DFT results

wurtzite gallium antimonide (P6₃mc, #186), [112̄0] axis strained uniaxially by -1% | DFT-r2SCAN (remark: doubtful: the cell may not be fully relaxed) | calculated bandgap energy 0.43 eV; vs lab value: GaSb (P63mc): band gap 0.84 eV (nanostructure, monochromated valence EELS onset)
orthorhombic VCdO₃ (Cmcm, #63) | DFT-PBEsol (remark: doubtful: the gap is so narrow that the bands may be crossed or inverted) | calculated bandgap energy 0.03 eV
cubic platinum disulfide (Pa3̄, #205) | DFT-PBE | calculated bandgap energy 0.00 eV; vs lab value: PtS2 (P-3m1): band gap 0.95 eV
h-BN-type magnesium oxide, at 12 GPa | GW (G0W0 from PBE) | calculated bandgap energy 6.29 eV; vs lab value: MgO (Fm-3m) at ambient pressure: band gap 7.83 eV
monoclinic AlGaIn₂N₄ (Pm, #6), biaxially strained by +1% in the (010) plane | PBE0@PBE | calculated bandgap energy 2.36 eV
trigonal AlIn₅N₆ (P3m1, #156) | HSE06+D3(BJ) | calculated bandgap energy 0.77 eV
trigonal Al₂GaSb₂As (P3m1, #156), biaxially strained by +3% in the (101̄0) plane | GW (G0W0 from PBE) (remark: doubtful: the step to a band edge, which was taken from another method's bands, may not hold here) | calculated bandgap energy 0.00 eV
Ga2TeS (Ima2) | DFT-PBEsol (remark: doubtful: the gap is so narrow that the bands may be crossed or inverted) | calculated bandgap energy 0.04 eV